Computed values

## barium chromium sulfide BaCrS₂ in P4/nmm, No. 129, +−+− spin arrangement
HSE results
maximum site-projected spin moment: 3.482 μB

## Cd₂OSe in I4̄2d, No. 122
HSE results
enthalpy of formation: -0.84 eV atom⁻¹

## NiPt intermetallic in Amm2, No. 38, ε_[001] = +1%, uniaxial
r²SCAN results
longest Pt bond length in the first coordination shell: 2.836 angstrom
strain averaged over the two transverse directions: -0.381 %

## hafnium zirconium niobium nitride Hf₂Zr₂NbN₅ in R3̄m, No. 166, in the Hf₂Ti₂NbN₅ lattice
TM results
remark: doubtful
density of states N(E) averaged over approximately EF ± 0.2 eV: 0.345 states/eV per atom

## ferrocene (C₁₀H₁₀Fe) in P2₁/c, No. 14
rVV10 results
atomic volume: 8.8 Å³ per atom

## BePbPSb in Cc, No. 9
DFT-LDA results
computed bandgap energy: 0.00 eV

## C6H11NO2 in P-1, +1.5% uniaxial strain along [010], other dimensions held
PET-MAD-S 1.6+D3(BJ) (machine-learned potential) results
remark: doubtful: a label or description may not fit the structure that was computed
longitudinal stress in uniaxial tension (+) or compression (−): 0.294 GPa

## iron indium nitride Fe₇InN₂ in Fm3̄m, No. 225
r²SCAN results
net magnetic moment μ: 1.70 μB per atom

## Pt₃Zn₂Sn intermetallic in P3̄m1, No. 164
HSE results
density of states N(E) averaged over approximately EF ± 0.2 eV: 0.309 states/eV per atom

## CuBSSe in Cc, No. 9
vdW-DF3-opt1 results
computed Eg^dir: 1.381 eV

## Lu₄SbSe₃ in I4/mmm, No. 139
mBEEF results
density of states N(E) averaged over approximately EF ± 0.2 eV: 0.431 states/eV per atom

## CH₆N₄O₄ in P2₁/c, No. 14, at 4 GPa
HSE06+D3 results
longest O bond length in the first coordination shell: 1.253 angstrom
relative change in volume ΔV/V0: -12.20 %

## SrSiOSe₂ in P2₁2₁2₁, No. 19
HSE results
bulk modulus B0: 23 GPa

## TiSnSSe3 in Cm, +2% biaxial strain in the (100) plane
rev-vdW-DF2 results
density of states N(E) averaged over approximately EF ± 0.2 eV: 0.368 states/eV per atom
strain energy: 5.445 meV/atom
average in-plane stress (tensile positive): 1.514 GPa

## TaSn₂ intermetallic in Fddd, No. 70
PET-OMAD-S (machine-learned potential) results
atomic volume: 21.8 Å³ per atom
observed: volume 22.04 Å³/atom (diffraction)

## Ti₈Ru₃Ag intermetallic in P4/mmm, No. 123
GGA-PBEsol results
remark: without LO-TO splitting
highest-frequency Γ mode without LO–TO splitting: 333 1/cm

## SiO₂ in Cc, No. 9, sheared by +3% between the [010] and [001] axes
GLLB-SC results
computed bandgap energy: 10.11 eV
observed: unstrained SiO2 (phase not stated): band gap 9.0 eV (300 K)

## Ba₃Ta₂O₃S₄ in P6₃, No. 173
DFT-LDA results
density of states N(E) averaged over approximately EF ± 0.4 eV: 0.300 states/eV per atom

## zinc nitride ZnN₆ in C2, No. 5, under biaxial strain of -2% in the (001) plane
r²SCAN results
atomic volume: 13.6 Å³ per atom

## W₂MoNi intermetallic in Fm3̄m, No. 225
GGA-PBEsol results
enthalpy of formation: 0.25 eV atom⁻¹

## LaPdCuCd intermetallic in R3m, No. 160, in the LaPdCuZn lattice
r²SCAN results
computed bandgap energy: 0.00 eV

## Rb2KAu3Bi2 in R-3m
PET-OMat-S (machine-learned potential) results
c11: 20.15 GPa
c12: 5.96 GPa
c13: 11.73 GPa
c33: 36.03 GPa
c44: 6.45 GPa

## Ru3Co2 in I4/mmm
r²SCAN-L results
density of states N(E) averaged over approximately EF ± 0.2 eV: 1.308 states/eV per atom
spin polarisation in the vicinity of the Fermi level: -9.23 %
maximum site-projected spin moment: 1.474 μB

## YbPt in Pm-3m
r²SCAN results
remark: doubtful
a: 3.440 angstrom
avg. NN distance rNN: 2.979 angstrom

## molybdenum indium aluminum carbide Mo₄InAlC₂ in P6̄m2, No. 187
PET-OMat-S (machine-learned potential) results
bulk modulus B0: 177 GPa

## Nb₇Ni intermetallic in I4/mmm, No. 139
GGA-PBEsol results
density of states N(E) averaged over approximately EF ± 0.2 eV: 0.865 states/eV per atom

## CS₂ in Cmce, No. 64
r²SCAN+D3(BJ) results
atomic volume: 25.8 Å³ per atom

## C₆H₆AlIO₂ in P1̄, No. 2
r²SCAN results
computed bandgap energy: 3.34 eV

## titanium oxide TiO₂ in Fd3̄m, No. 227
rigid-ion Morse (force field) results
bulk modulus B0: 92 GPa
observed: TiO2 (phase not stated): bulk modulus 208 GPa

## TaSn2S2Se4 in Cm
r²SCAN+D3(BJ) results
bulk modulus B0: 33 GPa

## RbCrSe2O8 in P-3
LDA+U results
computed bandgap energy: 3.55 eV

## plutonium palladium silicide PuPd₂Si₂ in I4/mmm, No. 139, under biaxial strain of +1.6% in the (110) plane
HSE results
computed bandgap energy: 0.00 eV